DFT results

## GeSnI₄, Ag at the Sn position (Ag_Sn) in a sheet, 25% Ag-doped
PBE results
WF: 5.78 eV

## Zr₃NbC₄ (R3̄m, #166), neutral Zr vacancy defect (v_Zr) (site 1 of 2), 32-atom supercell, referenced to the pure elements
PET-OMat-S (machine-learned potential) results
defect formation energy: 7.66 eV

## MoWS₄, neutral S vacancy defect (v_S) (next to 1 Mo and 2 W) in a sheet, periodic cell with 36 atoms
PBEsol results
out-of-plane distance between the outermost atoms: 3.227 angstrom
mean outward NN displacement Δr around the defect: -0.017 angstrom
largest atomic shift in the host crystal: 0.084 angstrom

## W₂Cr₂P₃N (P3m1, #156)
r2SCAN results
calculated electronic band gap: 0.00 eV

## Zr₃N₄ (I4₁/amd, #141), neutral Cu at an interstitial site (Cuᵢ), supercell of 28 atoms, under nitrogen-rich conditions
r2SCAN results
defect formation energy: 2.73 eV

## Cu(111), 10.5-Å-thick slab
LDA results
γ_surf: 1.79 J/m^2
lab value: Cu (Fm-3m): mean surface energy = 1.65 J/m² (solid-vapour)

## Pb2Si (Imm2)
MS2 results
density of electronic states g(E) within roughly 0.2 eV on either side of the Fermi level: 0.189 states/eV per atom

## Al₂Ga₆PAs₇ (Cm, #8)
PBE results
average volume per atom: 23.3 Å³/atom

## SnGe₄C(112̄0) (P3m1, #156), 5.9-Å-thick slab
PET-MAD-S 1.6 (machine-learned potential) results
γ_surf: 0.41 J/m^2

## HgSb₂O₆ (P3̄1m, #162)
PBE results
remark: doubtful
ε(0): 14.4

## Sn₂S₃Se (Imm2, #44)
PBEsol results
average volume per atom: 23.9 Å³/atom

## WMoC (P21212), (010) surface, 10.5 Å film
vdW-DF-cx results
density of electronic states g(E) within roughly 0.2 eV on either side of the Fermi level: 0.695 states/eV per atom

## MgTe, (112̄0)-oriented film, roughly 9 Å in thickness, outermost Te sites occupied by S
PBEsol results
ionization potential: 6.07 eV

## InGa₃Se₄ (Cm, #8)
PBE+D3(BJ) results
average volume per atom: 25.7 Å³/atom

## In2Ga3As5 (R3m), (11-20) surface, 4.1 Å film
r2SCAN+D3(BJ) results
electron affinity χ: 3.58 eV

## Sn₂Si₃C₂Ge₃(112̄0) (R3m, #160), 3.7-Å-thick slab
LDA results
electron affinity χ: 4.56 eV

## Ni₃Zn₂Ga(110) (P4/mmm, #123), 7.9-Å-thick slab
LDA results
remark: doubtful: it includes the strain energy of another functional's geometry
γ_surf: 1.93 J/m^2

## monoclinic NbTe₂(010) (C2/m, #12), 5.4-Å-thick slab
PBE results
γ_surf: 0.49 J/m^2

## Mg3CdF8 (P2/m), neutral Mg vacancy (site 2 of 2), 24-atom cell
PBE results
total magnetic moment per cell: 1.996 μ_B
maximum spin magnetic moment on a single atom: 0.371 μ_B

## Ca₃GeO (Imma, #74)
r2SCAN results
average volume per atom: 20.9 Å³/atom
lab value: Ca3GeO (Pm-3m): volume = 21.14 Å³/atom (diffraction)

## TaGe₂ (P3₂12, #153)
PBEsol results
lattice constant a: 4.943 angstrom
lattice parameter c: 6.743 angstrom

## diamond cubic Si (Fd-3m), (111) surface, 6.3 Å film, hydrogen-capped
r2SCAN results
calculated direct band gap: 2.366 eV
lab value: bulk Si (Fd-3m): smallest direct gap = 3.5 eV (298 K, at zone centre)

## ScAlInN₃ (Cc, #9)
PBE results
D_calc: 4.668 g/cm^3
average nearest-neighbour interatomic distance: 1.981 angstrom
lattice constant a: 10.24 angstrom
b: 5.906 angstrom
lattice parameter c: 6.368 angstrom
lattice angle β of the conventional cell: 122.3 deg

## PtPdGeSi(100) (Pmn2₁, #31), 7.2-Å-thick slab
r2SCAN results
WF: 4.75 eV

## Al₄AsP₃ (P4̄3m, #215)
PBEsol+D3 results
hole effective mass mh* harmonically averaged over directions: 0.307 m0
ΔE_mix vs. F4̄3m AlAs and F4̄3m AlP: 5.109 meV atom⁻¹

## TiAl3 (Cmmm), neutral Al vacancy (next to 10 Al and 2 Ti), 36-atom cell
r2SCAN results
mean outward NN displacement Δr around the defect: -0.031 angstrom
largest atomic shift in the host crystal: 0.149 angstrom

## zinc blende GeC (F4̄3m, #216), P at the C position (P_C), 6.25% P-doped
rSCAN results
remark: doubtful
total magnetic moment per cell: 0.104 μ_B
maximum spin magnetic moment on a single atom: 0.002 μ_B

## Pt₂Si₃ (P6₃/mmc, #194)
r2SCAN results
remark: doubtful: it includes the strain energy of another functional's geometry
formation energy per atom: -0.50 eV atom⁻¹

## SnSi5C6 (P3m1)
PBE results
lattice constant a: 3.176 angstrom
lattice parameter c: 15.68 angstrom

## Rb₂SnF₆(101̄0) (P3̄m1, #164), 10.7-Å-thick slab
LDA results
electron affinity χ: 2.50 eV

## PbGeCSi(112̄0) (P3m1, #156), 7.6-Å-thick slab
LDA results
ionization potential: 4.69 eV

## CdZn₂S₂Se (Imm2, #44), neutral antisite Zn on the Cd sublattice (Zn_Cd), 30-atom supercell, referenced to the pure elements
PBEsol results
defect formation energy: -0.31 eV